Comparing methods with experiment: formation energy

GeSb6Te10 (R-3m). Calculations give -0.122 eV/atom with r2SCAN+rVV10. In the lab it is -191.51 kJ/mol, or -0.11676 eV/atom (formation enthalpy, layered tetradymite-like, 298 K, silver-saturated, extrapolated from 455-505 K, EMF of galvanic cells).

trigonal Mg3Bi2. Calculations give -0.269 eV/atom with DFT (LDA), -0.217 eV/atom with DFT-PBE, -0.321 eV/atom with DFT-HSE06, -0.24 eV/atom with DFT-PBEsol and -0.317 eV/atom with DFT-r2SCAN. Measurements give -36.5 kcal/mol, or -0.317 eV/atom (formation enthalpy) and -150 kJ/mol, or -0.32 eV/atom (formation enthalpy, 298 K, thermochemical tables).

K2NiF6 (Fm-3m). Calculations give -2.532 eV/atom with r2SCAN+rVV10, -2.228 eV/atom with DFT-PBE, -2.549 eV/atom with DFT (LDA), -2.496 eV/atom with DFT-r2SCAN and -2.241 eV/atom with DFT-PBEsol. In the lab it is -1963 kJ/mol, or -2.261 eV per atom (formation enthalpy, at 298 K, by solution calorimetry).

TbGa2 (P6/mmm). Calculations give -0.658 eV/atom with DFT-PBE and -0.785 eV/atom with DFT-r2SCAN. Experiment gives -216.9 kJ/mol, or -0.7493 eV/atom (formation enthalpy, high-temperature direct synthesis calorimetry).